Computed values

Formula; Space group; experiment; Theory; Cell volume per atom [Å3/atom]
In2GaAlO6; R3; -; PBEsol; 10.9
Ag; -; volume = 17.06 Å³/atom (diffraction); PET-OMat-S (machine-learned potential); 17.9
PtRh; R-3m; -; PBEsol; 14.3
IrCo; P4/mmm; -; PBEsol; 12.2
Ni6PtPdCo6Fe2; I4mm; -; PBE; 11.7
MoP2; Cmc2_1; -; PBEsol; 14.4
Bi4PO4Cl; C2/m; -; PBEsol; 18.2
TaVC2; R-3m; -; r2SCAN; 10.1
L12 ScAl3; Pm-3m; -; PET-OMat-S (machine-learned potential); 17.3
GaIn2P2As; Imm2; -; MACE-MPA-0+D3(BJ) (machine-learned potential); 24.9
AgNa3Sb4Se7S; Cm; -; PBEsol; 24.3
Mo2ScCsO8; P-3m1; -; r2SCAN; 19.9
rock-salt BaS; Fm-3m; volume = 32.58 Å³/atom (diffraction); PET-OMat-S (machine-learned potential); 33.7
WC; Cmcm; WC (P-6m2): volume = 10.38 Å³/atom (300 K, diffraction); PET-OMAD-S (machine-learned potential); 11.2
Au2K10AsP3; P3m1; -; revPBE; 35.5
SnSiGeN4; Pm; -; r2SCAN+SOC; 12.9
Sc3GaN4; Pmm2; -; PBE; 13.1
zinc-blende SnC; -; -; PBEsol; 15.9
Ni3Al; Fm-3m; -; PBE; 11.4
W2TeSe3; P3m1; -; optB86b-vdW; 21.7
Mo2NbTaTi2Si12; C2; -; PBEsol; 13.8
Ga4SbAs2P; P-42m; -; LDA; 22.9
pyrite-type CdSe2; Pa-3; -; PBE; 25.6
Hf5ZrSi2O16; I-4m2; -; PBEsol; 10.3